Calculated properties

LaSbSc2O6 in R32, at a pressure of 4 GPa / PET-MAD-S 1.6 (machine-learned potential) / volume 13 Å^3/atom
Hf2ZrC3 in P-3m1 / PBEsol / volume 12 Å^3/atom
PtPdNi2Si4 in Pm, (100)-plane biaxial strain: +1% / SCAN / calculated E_gap 0.0 eV
Ba2CuTeO6 in I4/mmm / MACE-MPA-0 (machine-learned potential) (remark: doubtful: it relaxed to a cell whose proportions differ from the given one's by over 8%) / formation energy per atom -1.9 eV atom⁻¹
Zn2HfSiO6 in R3 / PBE0@PBE / calculated E_gap 6.2 eV
HfTlAlAs2 in P-4m2 / PBE / density of states N(E) averaged over approximately E_F ± 0.2 eV 0.712 states/eV per atom
RhNiGa9 in Pc / PBE / magnetic moment per atom 0.0 Bohr magnetons per atom
MgCdZn2O4 in Cm, (001)-plane biaxial strain: +2% / PBE / hole effective mass m_h* harmonically averaged over directions 0.565 m_e / elastic strain energy 4.210 meV/atom / ⟨σ_∥⟩ (tension positive) 2.778 GPa
CdSc2Te4 in I-4, -1.5% uniaxial strain along [001] / PBE (remark: doubtful) / hole effective mass m_h* harmonically averaged over directions 2.653 m_e
LiCaP in P-62m, +2% biaxial strain in the (0001) plane / PBEsol / volume 19 Å^3/atom
α-tantalum metal / PBE / bulk modulus K 195 GPa; vs observed: bulk modulus = 194 GPa (bcc, ultrasonic measurement)
K3Na3Li6As4 in Cm / PBEsol / formation energy per atom -0.4 eV atom⁻¹